With PET-OMAD-S (machine-learned potential), we obtain for ZnBe3RbPAs2 [No. 25] an average volume per atom of 17.9 Å³/atom.

With SevenNet-0 (machine-learned potential), we obtain for Ga2Al2P3As [No. 156] an average volume per atom of 21.5 Å³/atom.

Calculations on W3Ag [Immm] with PET-OMat-S (machine-learned potential) yield an average volume per atom of 16.5 Å³/atom.

Calculations on ZrVPb [I4/mmm] with SOGGA11 yield an average volume per atom of 21.1 Å³/atom.

With HSE06, we obtain for TlCs3F4 [No. 160] ((0001) biaxial strain, ε = -1%) an average volume per atom of 27.1 Å³/atom.

In experiments on GaNbO4 (C2), the volume is 12.59 Å³/atom (diffraction). Calculations on gallium niobate [No. 216] with SevenNet-0 (machine-learned potential) yield an average volume per atom of 26.0 Å³/atom.

With HISS, we obtain for Be2Li3NaTe2S2 [No. 8] an average volume per atom of 19.4 Å³/atom.

With r2SCAN, we obtain for Hg2Zn3CdS5Se [No. 8] an average volume per atom of 23.0 Å³/atom.

Calculations on InHf3N [No. 221] with PBEsol yield an average volume per atom of 17.3 Å³/atom.

Calculations on CSi3 [No. 187] with PBEsol yield an average volume per atom of 14.5 Å³/atom.

Calculations on CaBa [No. 194] with r²SCAN+SOC yield an average volume per atom of 52.7 Å³/atom.

Calculations on AlPd2Ta [No. 123] with r2SCAN yield an average volume per atom of 15.1 Å³/atom.

With r²SCAN-L, we obtain for Ga2AlMoSc2 [No. 12] an average volume per atom of 17.6 Å³/atom.

When unstrained CuAlO2 (P63/mmc) is measured, the volume is 9.99 Å³/atom (diffraction). With r2SCAN, we obtain for 2H delafossite cuprous aluminate ((11-20) biaxial strain, ε = +2%) an average volume per atom of 10.2 Å³/atom.

Calculations on Zn3MgS4 [No. 38] with PBEsol yield an average volume per atom of 20.0 Å³/atom.

With PET-OMAD-S (machine-learned potential), we obtain for PtLaSb [No. 216] an average volume per atom of 26.0 Å³/atom.